Task: estimate the r2SCAN result for Ba2Pt3InGa4 [#115].
Answer: calculated band-gap energy 0.0 eV

In experiments on KMnF4 (P21/c), the ordered moment is 2.83 μB (for Mn, 1.5 K, neutron powder diffraction).
Task: estimate the HSE06 result for potassium tetrafluoromanganate(III) (KMnF4) [#14].
Answer: max. abs. magnetic moment per Mn atom (within atomic spheres) 3.26 μB

Q: What does r2SCAN give for V12RuGa3 [Pmmm]?
A: The shortest V–V distance is 2.26 Å, the nearest-neighbour V–Ru distance is 2.62 Å and the nearest-neighbour V–Ga distance is 2.64 Å.

Q: What does r2SCAN+U give for Zn2MnNpO6 [#148]?
A: The Mn local moment is 4.09 μB, the Np local moment is 1.34 μB and the O local moment is -0.05 μB.

Q: What does r2SCAN give for SrCdSi [#194]?
A: The nearest-neighbour Cd–Si distance is 2.63 Å and the nearest-neighbour Sr–Cd distance is 3.44 Å.

Q: What does r2SCAN give for CaZr(AsO4)2 [I-4m2]?
A: The compression modulus is 148 GPa.

Task: estimate the r2SCAN result for LaCu4In8 [I4/mmm].
Answer: interband ε_2 averaged over 800–2500 nm 67

Q: What does r2SCAN give for LaNiGa2Al4 [#123]?
A: The interband ε_2 averaged over 800–2500 nm is 32.

Q: What does HSE06 give for In2NpBr8 [#12]?
A: The calculated band-gap energy is 2.3 eV.

Task: estimate the r2SCAN result for La2Pt4GaSn3 [P-4m2].
Answer: heat of formation -1.0 eV atom⁻¹

Task: estimate the r2SCAN result for Nb3Mo2Mn [#65].
Answer: Bader partial charge averaged over Nb sites 0.54 e, Bader partial charge averaged over Mo sites -0.64 e and Bader partial charge averaged over Mn sites -0.35 e

Task: estimate the r2SCAN+U+rVV10 shifted to the HSE06 gap result for C7H13FeNO9 [#2].
Answer: index of refraction at 10° to the a-axis for a wavelength of 589 nm 1.48, refractive index at 28° from [001] at a wavelength of 589 nm 1.66 and principal refractive index at 589 nm (27° from b) 2.25

Q: What does r2SCAN+rVV10 give for BaLaPdSe3 [#63]?
A: The nearest-neighbour Pd–Se distance is 2.54 Å, the nearest-neighbour La–Se distance is 2.96 Å and the nearest-neighbour Ba–Se distance is 3.24 Å.

Q: What does r2SCAN give for Ni2FeTe2 [#11]?
A: The ρλ product along the least favorable axis is 35.2 ×10⁻¹⁶ Ω m² and the spin polarisation of the current is 44 %.

Q: What does r2SCAN give for Y5Pd2In4 [#55]?
A: The modulus of rigidity (G) is 37.7 GPa, the Young modulus is 96.4 GPa, the lateral contraction ratio ν is 0.28, the mass density is 6.91 g/cm^3, the hydrostatic bulk modulus is 71.8 GPa and the A_U is 0.32.

Q: What does r2SCAN give for Ir2PdZn9 [P4/mmm]?
A: The L* value is 80, the color coordinate a* is 7, the b* value is 16 and the chroma in the CIE L*a*b* colour space is 17.

Q: What does r2SCAN give for MgZn4Ge [#216]?
A: The free-carrier plasma energy without interband screening is 7.86 eV, the lowest plasmon excitation energy is 13.42 eV, the plasmonic FOM (−Re ε/Im ε) at 633 nm is 1.2, the solar energy absorption of an opaque layer is 17 %, the visible light transmittance of a 10 nm film is 10 % and the interband ε_2 averaged over 800–2500 nm is 82.

Task: estimate the r2SCAN result for Zr3Pd7Si4 [C2/m].
Answer: interband ε_2 at 3 eV 14 and interband ε_2 at 5 eV 7.6

Task: estimate the HSE06 result for NaCeSe2 [#166].
Answer: calculated band-gap energy 2.8 eV

Task: estimate the r2SCAN result for LaYAuZn [#216].
Answer: g(E_F) 0.60 per eV per atom

Q: What does r2SCAN+rVV10 shifted to the HSE06 gap give for FrYS4 [#125]?
A: The calculated absorption onset relative to the band gap is 1.18 eV, the lowest photon energy with direct absorption coefficient α_dir ≥ 10 μm⁻¹ is 3.71 eV, the direct-transition absorption coefficient α(589 nm) is 0.00 per μm and the theoretical maximum power conversion efficiency of a 0.5 μm thick solar cell from direct absorption is 2.1 %.

Task: estimate the r2SCAN result for PuPd6Au [#123].
Answer: Pu 6d electron count per atom (filled states) 2.7, normalized first moment of the occupied Pu 6d projected density of states about E_F -3.22 eV, Pu 5f electron count per atom (filled states) 5.1, normalized first moment of the occupied Pu 5f projected density of states about E_F -1.67 eV, Pd 4d electron count per atom (filled states) 9.3 and normalized first moment of the occupied Pd 4d projected density of states about E_F -2.57 eV

Q: What does r2SCAN give for Y3AgC [#62]?
A: The volume per atom is 23 Å³/atom.

Q: What does r2SCAN+rVV10 shifted to the HSE06 gap give for C9H11NO5S [#4]?
A: The lowest photon energy with direct absorption coefficient α_dir ≥ 1 μm⁻¹ is 5.44 eV, the calculated absorption onset relative to the band gap is 0.02 eV, the lowest photon energy with direct absorption coefficient α_dir ≥ 10 μm⁻¹ is 5.47 eV, the direct-transition absorption coefficient α(589 nm) is 0.00 per μm and the theoretical maximum power conversion efficiency of a 0.5 μm thick solar cell from direct absorption is 0.0 %.

Task: estimate the r2SCAN result for CsRbSeO3 [#164].
Answer: hole effective mass in the ab plane 10 m_0 and m_h* along c 1.9 m_0

Q: What does r2SCAN give for Sc2PdIn [P4/mmm]?
A: The free-carrier plasma energy without interband screening is 4.41 eV, the lowest principal unscreened plasma frequency is 3.92 eV, the lowest plasmon excitation energy is 12.17 eV, the plasmonic FOM (−Re ε/Im ε) at 633 nm is 0.07, the solar energy absorption of an opaque layer is 46 % and the visible light transmittance of a 10 nm film is 35 %.

Task: estimate the r2SCAN result for ordered CaRhGe0.5Si0.5 [#99].
Answer: L* value 76, color coordinate a* -9, b* value 12 and chroma in the CIE L*a*b* colour space 14

Q: What does r2SCAN+rVV10 give for RbPuBr6 [C2/m]?
A: The heat of formation is -1.4 eV atom⁻¹.

Task: estimate the r2SCAN result for UNp2HfN4 [#10].
Answer: density of states at the Fermi energy including spin-orbit interaction 0.54 per eV per atom

Q: What does r2SCAN give for CaAl2Ge2 [#164]?
A: The ρλ product along the least favorable axis is 485 ×10⁻¹⁶ Ω m².

Q: What does r2SCAN+rVV10 shifted to the HSE06 gap give for LiBaCeSe3 [#63]?
A: The zero-frequency electronic refractive index is 2.18, the electronic dielectric constant is 4.75, the 589 nm refractive index is 2.25, the long-wavelength refractive-index anisotropy is 0.061, the birefringence at a wavelength of 589 nm is 0.069 and the lowest photon energy with direct absorption coefficient α_dir ≥ 1 μm⁻¹ is 3.64 eV.

Task: estimate the r2SCAN result for FeNi6Ag [#123].
Answer: real relative permittivity (n² − k²) at 633 nm -16 and imaginary permittivity ε″ at 633 nm 24